{"formula": "HfZr₄N", "sg": "C2/c", "xc": "DFT-r2SCAN", "volume [Å³/atom]": 20}
{"formula": "Ru₄GaGe₃", "sg": "Im3̄m", "xc": "DFT-r2SCAN", "calculated density [g cm⁻³]": 10.61, "E_coh [eV per atom]": 5.23, "DOS at the Fermi level [per eV per atom]": 0.235}
{"formula": "Cs₃Mg₂ZnSb₃", "sg": "Pmmn", "xc": "HSE06+D3", "calculated E_g^dir [eV]": 0.91, "calculated band-gap energy (incl. SOC) [eV]": 0.57, "calculated density [g cm⁻³]": 4.98, "energy above the convex hull of competing phases [meV/atom]": 2}
{"formula": "chalcopyrite lithium indium telluride", "sg": "I4̄2d", "xc": "DFT-HSE06", "calculated E_g^dir [eV]": 2.32, "expt.": "band gap 1.46 eV (chalcopyrite)"}
{"formula": "(111) AuCu3-type GdSn₃ surface", "xc": "DFT-r2SCAN", "work function φ [eV]": 3.9}
{"formula": "Ag3(SO4)4", "sg": "P-1", "xc": "DFT-r2SCAN", "calculated density [g cm⁻³]": 3.61, "energy above the convex hull of competing phases [meV/atom]": 40, "E_coh [eV per atom]": 3.82}
{"formula": "Ga₃Al₂O₆(AsO₄)", "sg": "C2/m", "xc": "r2SCAN+rVV10", "vertical energy gap from the conduction band edge to the next band up [eV]": 1.83, "closest approach in energy of the top valence band to the next lower band around the VBM [eV]": 0.00, "hole effective mass in the lightest direction [m₀]": 2.80, "m_h* along the heaviest direction [m₀]": 16.76, "depth of the highest opposite-spin valence state below the valence band maximum [eV]": 0.00, "splitting between the top two valence bands at the VBM [eV]": 0.06}
{"formula": "Mg₆TiO₈", "sg": "P4₃32", "xc": "DFT-HSE06", "formation energy per atom [eV per atom]": -2.9}
{"formula": "SrZn5", "sg": "P6/mmm", "case": "(20-21) surface", "xc": "DFT-r2SCAN", "work function φ [eV]": 3.4}
{"formula": "NbMnFe2Sn8", "sg": "P422", "xc": "r2SCAN+rVV10", "largest atom-resolved magnetic moment [μ_B]": 3.66, "magnetization [T]": 0.34, "unsigned degree of spin polarisation at E_F [%]": 15, "energy change from FM to the most stable non-FM ordering [meV per magnetic atom]": 14}
{"formula": "Ti₂V₂Mn₃Co", "sg": "R3̄m", "xc": "DFT-r2SCAN", "largest atom-resolved magnetic moment [μ_B]": 2.96, "magnetization [T]": 0.36, "unsigned degree of spin polarisation at E_F [%]": 7, "energy change from FM to the most stable non-FM ordering [meV per magnetic atom]": -51}
{"formula": "Sr₄Sb₆O₁₉", "sg": "I4₁/amd", "xc": "DFT-r2SCAN", "net magnetization [Bohr magnetons per atom]": 0.0}
{"formula": "Y6GeV5O24", "sg": "I-4m2", "xc": "r2SCAN+U", "modulus of elasticity in shear [GPa]": 49, "modulus of elasticity [GPa]": 132}
{"formula": "Li14Pt5B10C10", "sg": "R-3m", "xc": "r2SCAN+D4", "calculated density [g cm⁻³]": 6.09, "energy above the convex hull of competing phases [meV/atom]": 46, "DOS at the Fermi level [per eV per atom]": 0.11}
{"formula": "MnB4", "sg": "Pnnm", "xc": "DFT-r2SCAN", "volume [Å³/atom]": 7, "expt.": "MnB4 (C2/m): volume 7.33 Å³/atom (diffraction)"}
{"formula": "LaBi₇Fe₆(BO₃)₁₄", "sg": "R3̄", "xc": "DFT-HSE06", "formation energy per atom [eV per atom]": -2.1}